Simulation summary

Formula	Symmetry	System	Method	Remark	Result	lab value
Rb2InH5	P4/mmm	-	PET-OMAD-S (machine-learned potential)	-	shear modulus (Hill average) 10.94 GPa; Young's modulus (Hill average) 26.53 GPa; elastic constant C11 29.50 GPa; elastic constant C12 1.62 GPa; elastic constant C13 8.41 GPa; elastic constant C33 50.42 GPa	-
Ca3ZrTi2O9	P-3m1	-	rigid-ion Morse (force field)	-	volume 12.3 Å³/atom	-
δ3-MoN	-	pressure: 10 GPa	GGA-PBEsol	-	density of states within about 0.4 eV of the Fermi level 0.404 states/eV per atom	-
BeMn2Se2Te	P3m1	-	LDA	not the ground state	net moment 1.63 μB/atom	-
TiCo5Pt4	P4/mmm	-	GGA-PBEsol	-	volume 12.9 Å³/atom	-
palmierite-type Ba3Nb2O8	-	pressure: 1.5 GPa	MS1	-	volume 17.3 Å³/atom	Ba3Nb2O8 (R-3m) at ambient pressure: volume 17.29 Å³/atom (diffraction)
Mo3Ru2Cu3	R32	-	HSE	-	volume 13.8 Å³/atom	-
Co5Fe3	Pmmm	-	GGA-PBEsol	-	density of states within about 0.2 eV of the Fermi level 0.997 states/eV per atom; spin polarisation near the Fermi level -70.73 %; largest spin moment on one atom 2.660 μB	-
Ni3GeTe4	I-42m	-	PET-OMat-S (machine-learned potential)	-	volume 25.0 Å³/atom	-
Cu2MnSiS3Se	Cm	-	revTPSS	doubtful: it includes the strain energy of another functional's geometry	energy of formation -0.41 eV/atom	-
PdCu15	P-6m2	-	GGA-PBEsol	-	volume 11.6 Å³/atom	-
Cu2SO4	P2/c	-	LDA+U	-	hole mass (harmonic mean over directions) 1.611 m_e	-